First-principles data

According to r2SCAN, RbFe2Cl2F5 (space group I4/mmm) has a maximum local moment m_max of 3.87 μ_B, a magnetisation μ0M of 0.00 T and an energy change from FM to the most stable non-FM ordering of -115 meV per magnetic atom.
According to r2SCAN+rVV10, potassium monoferrite (space group I-42d) has a maximum local moment m_max of 3.49 μ_B, a magnetisation μ0M of 0.00 T and an energy change from FM to the most stable non-FM ordering of -443 meV per magnetic atom. Measurements on KFeO2 (Pbca) find an ordered moment of 3.91 μB (for Fe).
At the r2SCAN level, SrCu2CoOSe2 (space group C2) shows a maximum local moment m_max of 2.37 μ_B, a magnetisation μ0M of 0.00 T and an energy change from FM to the most stable non-FM ordering of -109 meV per magnetic atom.
According to HSE06, cubic perovskite AgNiF3 has a maximum local moment m_max of 1.74 μ_B, a magnetisation μ0M of 0.00 T and an energy change from FM to the most stable non-FM ordering of -72 meV per magnetic atom.
At the HSE06 level, CuRhF6 (space group R-3) shows a maximum local moment m_max of 1.21 μ_B, a magnetisation μ0M of 0.25 T and an energy change from FM to the most stable non-FM ordering of 20 meV per magnetic atom.
According to r2SCAN, MgCoNi (space group P3m1) has a maximum local moment m_max of 1.86 μ_B, a magnetisation μ0M of 0.59 T, an absolute spin polarisation at the Fermi level of 52 % and an energy change from FM to the most stable non-FM ordering of 12 meV per magnetic atom.
According to r2SCAN+U, MnTa3O5 (space group P-1) has a maximum local moment m_max of 4.14 μ_B, a magnetisation μ0M of 0.00 T and an energy change from FM to the most stable non-FM ordering of -12 meV per magnetic atom.
According to r2SCAN+rVV10, RbMnSe2 (space group I-4m2) has a maximum local moment m_max of 3.91 μ_B, a magnetisation μ0M of 0.42 T, an absolute spin polarisation at the Fermi level of 100 % and an energy change from FM to the most stable non-FM ordering of 24 meV per magnetic atom.
At the r2SCAN level, KMoO3 (space group Pm-3m) (remark: the magnetic order is undecided) shows a maximum local moment m_max of 0.08 μ_B, a magnetisation μ0M of 0.03 T, an absolute spin polarisation at the Fermi level of 4 % and an energy change from FM to the most stable non-FM ordering of 0.0 meV per magnetic atom.
At the r2SCAN+U+rVV10 level, CdI2-type vanadous chloride shows a maximum local moment m_max of 2.47 μ_B, a magnetisation μ0M of 0.00 T and an energy change from FM to the most stable non-FM ordering of -33 meV per magnetic atom.
At the r2SCAN+rVV10 level, RbTi(CO3)2 (space group P-4n2) shows a maximum local moment m_max of 0.65 μ_B, a magnetisation μ0M of 0.00 T and an energy change from FM to the most stable non-FM ordering of -17 meV per magnetic atom.
At the r2SCAN level, Gd3NiGe2 (space group Pnma) (remark: the magnetic order is undecided) shows a maximum local moment m_max of 7.15 μ_B, a magnetisation μ0M of 1.88 T and an absolute spin polarisation at the Fermi level of 63 %.
At the r2SCAN+U level, infinite-layer SrFeO2 shows a maximum local moment m_max of 3.38 μ_B, a magnetisation μ0M of 0.00 T and an energy change from FM to the most stable non-FM ordering of -129.9 meV per magnetic atom. Experiment gives it an ordered moment of 3.6 μB (for Fe, 10 K, neutron powder diffraction).
According to PBE, double perovskite barium gadolinium tantalum oxide (space group I4/m) has a maximum local moment m_max of 6.78 μ_B, a magnetisation μ0M of 0.52 T and an energy change from FM to the most stable non-FM ordering of 0.0 meV per magnetic atom.
At the r2SCAN+U+rVV10 level, BaCrO3 (space group Cc) shows a maximum local moment m_max of 1.51 μ_B, a magnetisation μ0M of 0.00 T and an energy change from FM to the most stable non-FM ordering of -12.2 meV per magnetic atom.
According to r2SCAN+U, VW3O6 (space group Pc) has a maximum local moment m_max of 1.63 μ_B, a magnetisation μ0M of 0.00 T and an energy change from FM to the most stable non-FM ordering of -269 meV per magnetic atom.